DFT results

ordered Ta0.5Nb0.5W0.5Mo0.5 (F-43m), neutral W_Mo center, supercell size: 32 atoms by r2SCAN → density of states within about 0.4 eV of the Fermi level 0.737 states/eV per atom
Cs2HfCl4Br2(100) surface (C2/m), 19.1 Å slab by HISS+SOC → computed band gap 5.53 eV
Nb-Mo compound NbMo, slab model of the (110) surface, thickness ≈ 9 Å by vdW-DF-cx → density of states within about 0.2 eV of the Fermi level 0.926 states/eV per atom
wurtzstannite Cu2MnGeSe4, neutral F_i center, supercell size: 32 atoms by B1WC → computed widest gap near the Fermi level 0.635 eV, computed gap between filled and empty levels 0.000 eV, net spin moment of the cell 19 μB, largest spin moment on one atom 4.380 μB; vs observed: undoped Cu2MnGeSe4 (Pmn21): band gap = 1.48 eV
Rb10CuAuO4Te2 (I4/mmm) by PBEsol → onset of strong absorption (10 per μm) 2.680 eV, reflectance at 589 nm 14.43 %, refractive index at 589 nm 2.224, extinction coefficient at 589 nm 0.042, refractive index at 193 nm 1.130, extinction coefficient at 193 nm 1.083
YRuAl11 (C2/m), Sc substituting for Y, 1 in 4 by HSE06 → substitution energy 0.83 eV
molybdenum zinc indium fluoride (MoZnInF6) (P312), (11-20)-oriented surface, 11.0 Å slab by LDA → largest spin moment on one atom 2.528 μB
Lu4SO7 (Cm) by MACE-MPA-0+D3(BJ) (machine-learned potential) → highest zone-centre vibration of the computed cell 846.8 cm⁻¹, energy of mixing from LuO2 and LuS2 in the C2/m structure 184.4 meV/atom
barium magnesium copper antimonide (Ba2MgCu3Sb4) (C222) by r2SCAN → density of states within about 0.4 eV of the Fermi level 0.134 states/eV per atom
ordered RhGe0.75Si0.25 (Pm), Pb_Ge center (site 3 of 3), 1/12 substitution by HSE06 → substitution energy 1.49 eV
Sr-Ir-Co-Pt compound Sr8Ir4CoPt3 (R3m) by SevenNet-l3i5 (machine-learned potential) → volume 34.1 Å³ per atom
In6P2AsSb3 (Pm) by PBEsol+D3 → computed gap between filled and empty levels 0.000 eV
tungsten titanium oxide (WTi2O6) (C222), Sc_W center, 1/4 substitution by PBEsol → substitution energy -6.12 eV
calcium palladium aluminum germanide (Ca2Pd4AlGe3) (P-4m2) by SOGGA → density of states within about 0.4 eV of the Fermi level 0.526 states/eV per atom
Ba-Mg-Ag-In compound BaMgAg2In2 (C2/m), Sr_Ba center, 1/4 substitution by PBEsol → substitution energy 0.08 eV
cesium platinum oxide (Cs4PtO4) (I4/m), (100)-oriented surface, 8.5 Å slab by TM → ionization energy 1.83 eV